trigonal Pd2LaBaSb2 in P-3m1 by r2SCAN meta-GGA → V/N 27.9 Å3/atom
Y4Bi8Ta3SbO28 in P2/m by r2SCANh → V/N 14.0 Å3/atom
Na2Zn2Si2O7 in Ama2 by r2SCAN+rVV10 → V/N 12.1 Å3/atom
tetragonal BeCdSe2 in I-42d by r2SCAN meta-GGA → V/N 22.2 Å3/atom
tetragonal Ga2MnSe4 in I-4 by r2SCAN meta-GGA → V/N 25.2 Å3/atom; vs measured: volume 24.76 Å³/atom (diffraction)
rhombohedral Mn3Ag4O8 in R32 by r2SCAN+U → V/N 11.8 Å3/atom
orthorhombic MnTcTi4 in Pmmn by r2SCAN meta-GGA → V/N 15.9 Å3/atom
orthorhombic Al4Rh2Sc5 in Pbam by r2SCAN meta-GGA → V/N 18.6 Å3/atom
cubic LiF in Fm-3m, spin-paired calculation by r2SCAN meta-GGA → V/N 7.9 Å3/atom; vs measured: LiF (Fm-3m): volume 8.17 Å³/atom (diffraction)
tetragonal VMgO2 in I4_1/amd by r2SCAN+U → V/N 9.7 Å3/atom
tetragonal GaAgI4 in I-4 by r2SCAN+rVV10 → V/N 38.3 Å3/atom
tetragonal ordered FeGe0.5Si0.5 in P4/mmm by GGA-PBEsol → V/N 10.9 Å3/atom
As4Se4 in P21/c by HSE06+D3 → V/N 24.4 Å3/atom; vs measured: volume 26.63 Å³/atom (diffraction)
Mg2Fe2Ge2N in C2/m, no spin by r2SCAN meta-GGA → V/N 14.2 Å3/atom
cubic PtTi6Sb in Pm-3 by r2SCAN meta-GGA → V/N 16.7 Å3/atom
TiMoIr6 in Fm-3m by r2SCAN meta-GGA → V/N 14.3 Å3/atom
triclinic Al8Ga8As8P7N in P1 by HSEsol → V/N 20.5 Å3/atom
orthorhombic Ni2SiAs in Pbca by r2SCAN meta-GGA → V/N 13.2 Å3/atom
tetragonal VCo2Si in I4/mmm, spin-paired calculation by r2SCAN meta-GGA → V/N 10.9 Å3/atom
rhombohedral MoMg3O6 in R3 by HSE06 hybrid DFT → V/N 10.4 Å3/atom
monoclinic Fe3Se4S2 in Pm by r2SCAN meta-GGA → V/N 15.5 Å3/atom
tetragonal ordered In0.5Al0.5Se in I4/mcm by r2SCAN meta-GGA → V/N 25.7 Å3/atom
tetragonal Co2YGe2 in I4/mmm by r2SCAN meta-GGA → V/N 15.8 Å3/atom
monoclinic Sc6Te5S in C2/m by r2SCAN meta-GGA → V/N 24.3 Å3/atom
orthorhombic GaCo2YC in Cmcm by r2SCAN meta-GGA → V/N 13.7 Å3/atom
AlTeI in P21/c by HSE06 hybrid DFT → V/N 40.1 Å3/atom
Ba2CdAs2 in Ibam by r2SCAN meta-GGA → V/N 32.9 Å3/atom; vs measured: Ba2CdAs2 (Cmc21): volume 32.18 Å³/atom (150 K, diffraction)
α-Ti, spin-paired calculation by r2SCAN+rVV10 → V/N 17.2 Å3/atom; vs measured: Ti (P63/mmc): volume 17.64 Å³/atom (diffraction)
rhombohedral SnTi15S32 in R-3m by r2SCANh → V/N 20.0 Å3/atom
V2Rh5Si in Pbam by r2SCAN meta-GGA → V/N 13.3 Å3/atom
trigonal Ta4Sr5O15 in P-3c1 by r2SCAN meta-GGA → V/N 13.4 Å3/atom
SnSc2C MAX phase by r2SCAN meta-GGA → V/N 18.2 Å3/atom